DFT results

formula; space group; case; observed; functional; remark; highest zone-center phonon frequency [cm⁻¹]
rhombohedral ScRuFe₂O₆ (scandium ruthenium iron oxide); R3; -; -; PET-OMat-S (machine-learned potential); without LO-TO splitting; 600
Ge3Si; C2/m; +3% uniaxial strain along [001]; -; Tersoff (force field); without LO-TO splitting; 484
Mn2FePtZn4; Pmmm; -; -; PET-OMat-S (machine-learned potential); without LO-TO splitting; 241
cubic Ag₂AuAsCl₆; Fm3̄m; -; -; PET-MAD-S 1.6 (machine-learned potential); without LO-TO splitting; 313
rhombohedral GeSe; -; -; GeSe (gamma, hexagonal layered, P63mc): highest zone-centre phonon 269 cm⁻¹ (Raman spectroscopy); PET-OMat-S (machine-learned potential); without LO-TO splitting; 168
orthorhombic Cd₂MgZnS₄ (cadmium magnesium zinc sulfide); P222₁; -; -; MACE-MPA-0 (machine-learned potential); without LO-TO splitting; 344
rock-salt CaS; Fm-3m; -; highest zone-centre phonon 229 cm⁻¹ (single crystal, infrared reflection); PBEsol; without LO-TO splitting; 230
BiSbSe3; -; sheet, +2% biaxial strain in its plane; -; PET-MAD-S 1.6 (machine-learned potential); without LO-TO splitting; 193
B2 RuSi; -; in the unit cell of RuAl; -; r2SCAN; without LO-TO splitting; 173
monoclinic GaAl₃N₄ (gallium aluminum nitride); Pm; (010) biaxial strain, ε_∥ = +2%, ε_⊥ = 0; -; r2SCAN; without LO-TO splitting; 717
zinc blende BeS; F4̄3m; -; -; PBE; without LO-TO splitting; 556
TaZrN2; P-6; -; -; PET-MAD-S 1.6 (machine-learned potential); without LO-TO splitting; 709
orthorhombic LaSO; Cmce; -0.75% [100] uniaxial strain; unstrained LaSO (Cmce): highest zone-centre phonon 498 cm⁻¹ (powder, Raman); r2SCAN; without LO-TO splitting; 503
B1 CaO; -; P = 9 GPa; CaO (Fm-3m) at ambient pressure: highest zone-centre phonon 311 cm⁻¹; r2SCAN; without LO-TO splitting; 340
Sc3In2N5; I4/mmm; -; -; PET-OMat-S+D3(BJ) (machine-learned potential); without LO-TO splitting; 621
cubic intermetallic WNi₂Al; Fm3̄m; in the unit cell of TiNi₂Al; -; PBE; without LO-TO splitting; 301
hexagonal intermetallic LiZn₇; P6̄m2; -; -; MACE-MPA-0 (machine-learned potential); without LO-TO splitting; 328
hexagonal intermetallic AlCu; P6̄m2; -1% [11̄00] uniaxial strain; -; PBE; without LO-TO splitting; 302
rhombohedral Mg₂SiGeO₆; R3; (0001) in-plane biaxial strain of +1%; -; LDA; without LO-TO splitting; 735
CuAu-ordered CuInSe₂; -; (001) in-plane biaxial strain of +2%; unstrained CuInSe2 (I-42d): highest zone-centre phonon 212 cm⁻¹ (unpolarised far-infrared reflectivity); PBEsol; without LO-TO splitting; 199
hexagonal Sc₄CdSnC₂ (scandium cadmium tin carbide); P6̄m2; -; -; SevenNet-l3i5 (machine-learned potential); without LO-TO splitting; 504
RuCoRh; P3m1; -; -; MACE-MPA-0 (machine-learned potential); without LO-TO splitting; 238
tetragonal SrAl₂ZrO₆ (strontium aluminum zirconium oxide); I4̄2m; -; -; PBEsol; without LO-TO splitting; 753
Cd2Sn2GeO8; C2/m; -; -; MACE-MPA-0 (machine-learned potential); without LO-TO splitting; 699